Simulation summary

Q: What does DFT (PBEsol) give for Rh2Zn4GeSi in P-6m2?
A: The volume is 14.6 Å³ per atom.

Q: What does DFT (PBEsol) give for LaCo2 (11-20) in P6/mmm (3.9 Å thick layer)?
A: The work function is 3.61 eV.

Task: estimate the r2SCAN+D3(BJ) result for a 2D slab of KPb2C2O6F in P63/mmc (1 layer thick).
Answer: mean electron effective mass 1.53 electron masses

Task: estimate the DFT (LDA) result for Si substituting for Mo in Mo in Im-3m (1 in 32) (remark: doubtful: it includes the strain energy of another functional's geometry).
Answer: substitution energy -0.73 eV

Task: estimate the r2SCAN+D3(BJ) result for a 2D slab of In4Se3S in Pm (2-layer stack).
Answer: cleavage energy 0.26 J/m²

Task: estimate the r2SCAN+rVV10 result for a substitutional germanium impurity at the aluminum site in YMnAlS4 in Imma (1 in every 4 substituted) (remark: not the ground state; doubtful: the moment doesn't fit the electron count, so bands are partly filled on this k-mesh).
Answer: net spin moment of the cell 19.32 μB and largest spin moment on one atom 4.459 μB

Q: What does DFT (PBEsol) give for NaO3 in Imm2?
A: The volume is 12.7 Å³ per atom.
Measurements on it find a volume of 13.33 Å³/atom (diffraction).

Task: estimate the DFT (LDA) result for TaZn3 (0001) in P63/mmc (11.1 Å thick layer).
Answer: density of states within about 0.2 eV of the Fermi level 0.642 states/eV per atom

Task: estimate the r2SCAN+D3(BJ) result for the (010) surface of BeZnS2 in Pmc21 (18.8 Å film).
Answer: ionization potential 6.23 eV

Task: estimate the WC result for a substitutional chlorine impurity at the oxygen site (next to 4 Ba and 2 La) in Ba3LaO4 in P-1 (1 in every 16 substituted).
Answer: density of states within about 0.4 eV of the Fermi level 0.259 states/eV per atom

Q: What does BLYP+U give for Ca4MnHgO6 in C2/m?
A: The net magnetic moment is 0.42 μB per atom.

Q: What does DFT (r2SCAN) give for the (001) surface of Rh6Zn5B in Immm (18.4 Å film)?
A: The density of states within about 0.2 eV of the Fermi level is 0.529 states/eV per atom.

Q: What does DFT (r2SCAN) give for Ga substituting for Al in ScCu4Al in F-43m (1 in 4)?
A: The lattice constant a is 6.890 Å, the mean distance from the doped site to its 16 nearest neighbours is 2.893 Å and the change in volume per atom is -0.119 %.

Task: estimate the SevenNet-l3i5 (machine-learned potential) result for the (100) surface of SrSnS2 in Pmn21 (10.4 Å film).
Answer: surface energy 0.53 J/m²

Task: estimate the DFT (LDA) result for the (110) surface of Pb3SnSe4 in P4/mmm (6.1 Å film).
Answer: theoretical band gap 1.19 eV

Task: estimate the HISS result for a substitutional antimony impurity at the arsenic site (8-fold site) in HfZrTiPd2Ni2As4 in Pm (1 in every 16 substituted).
Answer: theoretical gap between filled and empty levels 0.000 eV

Q: What does WC give for bct Sn (001) in I4/mmm (11.8 Å thick layer) (remark: doubtful)?
A: The density of states within about 0.2 eV of the Fermi level is 0.618 states/eV per atom.

Task: estimate the DFT (r2SCAN) result for ZnV2O4 in R3m.
Answer: largest spin moment on one atom 1.643 μB
When ZnV2O4 (Fd-3m) is measured, the ordered moment is 0.65 μB (for V, in the slightly tetragonal phase below 51 K, at 1.8 K, by neutron diffraction, on a powder).

Q: What does HSE12 give for Cu substituting for Pt (12-fold site) in Ti5Pt3 in P-4m2 (1 in 12)?
A: The density of states within about 0.4 eV of the Fermi level is 0.443 states/eV per atom.

Q: What does DFT (PBEsol) give for neutral antisite zirconium on the zinc sublattice in Zr5Zn2Sn in Fmmm (supercell size: 32 atoms)?
A: The density of states within about 0.4 eV of the Fermi level is 1.154 states/eV per atom.

Q: What does PET-OMat-S (machine-learned potential) give for Hf2Pd3Ag in P4mm?
A: The formation energy is -0.68 eV per atom.

Q: What does DFT (r2SCAN) give for the (100) surface of Pd6ZnSi in I4/mmm (8.1 Å film)?
A: The surface energy is 1.43 J/m².

Q: What does MACE-MPA-0 (machine-learned potential) give for neutral antisite titanium on the niobium sublattice (site 1 of 2) in Ta3Nb2TiC6 in P1 (24-atom cell, μ_i = μ_i(pure element))?
A: The formation energy is -0.85 eV.

Task: estimate the r2SCAN+D3(BJ)-ATM result for neutral interstitial titanium in Ti6Sn2O in Fm-3m (supercell size: 36 atoms).
Answer: density of states within about 0.4 eV of the Fermi level 0.941 states/eV per atom